AlInO3 [P63/mmc, #194] was studied in HSE06, where its calculated band gap equals 4.0 eV.
Sn3Si5 [P-43m, #215] was studied in r2SCAN, where its calculated band gap equals 0.7 eV.
An isolated sheet of Mo2SSe3 (uniaxial strain ε_yy = +2%, y in-plane and ⊥ shortest lattice vector) was studied in HSEsol, where its calculated band gap equals 2.0 eV.
MoNb2TiN4 [P-3m1, #164] (biaxial ε_∥ = -0.5%, (0001) plane) was studied in rev-vdW-DF2, where its calculated band gap equals 0.0 eV.
Within LDA, Ta2MoGa [Fm-3m] is found to have a calculated band gap of 0.0 eV.
Within AM05, NbVO4 [Cmmm, #65] (+2% biaxial strain in (100), no Poisson relaxation) is found to have a calculated band gap of 0.0 eV.
Within r2SCAN+SOC, rock-salt TaC [Fm-3m, #225] is found to have a calculated band gap of 0.0 eV.
Within optB88-vdW, Ir2LaSi2 [P4/nmm, #129] (uniaxial strain ε = -1% along [001]) is found to have a calculated band gap of 0.0 eV. Experiment gives unstrained Ir2LaSi2 (P4/nmm) a band gap of 0 eV (a metal, no gap).
Within PBE, MgAg5P [P4/mmm] is found to have a calculated band gap of 0.0 eV.
Within PBE+D3(BJ), ZrSSe [P-3m1, #164] is found to have a calculated band gap of 0.4 eV. As measured, it has a band gap of 1.46 eV (single crystal, n-type, approximate).
La8Te [P-62m, #189] (biaxial ε_∥ = +3%, (11-20) plane) was studied in PBEsol, where its calculated band gap equals 0.0 eV.
Within HSE06@PBE, alpha-Si3N4 (-1.5% biaxial strain in (10-10), no Poisson relaxation) is found to have a calculated band gap of 6.1 eV. In experiments on unstrained Si3N4 (P31c), the optical gap is 5.6 eV (powder, diffuse reflectance edge).